According to r2SCAN+D3(BJ)-ATM, CdHgO2 (space group P63/mmc) (remark: without LO-TO splitting) has a highest Γ-point phonon frequency of 729 cm⁻¹.
According to r2SCAN+D3(BJ), InSiS3 (space group P-31m) has a mean atomic volume of 21.8 Å^3/atom.
At the PBEsol level, CdHgS2 (space group R3m) shows a mean atomic volume of 25.0 Å^3/atom.
At the PBEsol level, MgZn2Se3 (space group P3m1) shows a formation energy from the elements of -0.83 eV/atom.
At the rigid-ion Morse (force field) level, Mg2GeO4 (space group Fd-3m) (-3% uniaxial strain along [001]) shows a strain energy of 5.148 meV per atom and a stress along the uniaxial loading direction (positive for tension) of -5.209 GPa.
According to HSE06, EuLaZnIn (space group Imm2) has a theoretical electronic band gap of 0.00 eV.
At the MACE-MPA-0 (machine-learned potential) level, molybdenum mononitride (MoN) (space group P63/mmc) (+1% uniaxial strain along [0001], other dimensions held) (remark: without LO-TO splitting) shows a highest Γ-point phonon frequency of 606 cm⁻¹.
At the r2SCAN level, TaNb2IrNi2 (space group I4/mmm) shows a ρ of 12.71 g cm⁻³, an average distance from each atom to its closest neighbor of 2.714 Å, a unit-cell edge length a of 3.959 Å, a c of 22.55 Å, a Nb–neighbour distance averaged over the 12 closest atoms of 2.748 Å and a Ta–neighbour distance averaged over the 12 closest atoms of 2.763 Å.
At the HSE06 level, BaSrBiF (space group P4/nmm) (remark: doubtful: it includes the strain energy of another functional's geometry) shows a formation energy from the elements of -2.05 eV/atom.
Measurements on NiSc (Pm-3m) find a volume of 15.94 Å³/atom (diffraction). According to PBEsol, NiSc (space group Pm-3m) has a mean atomic volume of 15.2 Å^3/atom.
When BaZr0.5Sn0.5O3 (alloy, Pm-3m) is measured, the band gap is 4.2 eV (UV-vis diffuse reflectance at room temperature). According to HSE06, Ba2ZrSnO6 (space group Fm-3m) has a theoretical electronic band gap of 5.94 eV.
According to r2SCAN+D3(BJ)-ATM, InAl3PAs3 (space group Pmm2) (-3% uniaxial strain along [010]) has a strain energy of 7.703 meV per atom and a stress along the uniaxial loading direction (positive for tension) of -3.574 GPa.
According to r2SCAN, ScGaAlN3 (space group I4mm) (at 16 GPa) has a unit-cell edge length a of 2.991 Å, a c of 12.41 Å, a ρ of 5.492 g cm⁻³, an average distance from each atom to its closest neighbor of 1.999 Å, a d_min(Sc–first shell) of 2.116 Å and a maximum distance from Sc to its first-shell neighbors of 2.159 Å.
According to r2SCAN, LiRuF6 (space group P312) has a magnetic moment of 0.38 μB per atom.
According to PBEsol, Zr2VN3 (space group Amm2) (remark: without LO-TO splitting) has a highest Γ-point phonon frequency of 553 cm⁻¹.
At the HSE12s level, RuAlO4 (space group P21/c) (remark: doubtful) shows a theoretical electronic band gap of 1.17 eV.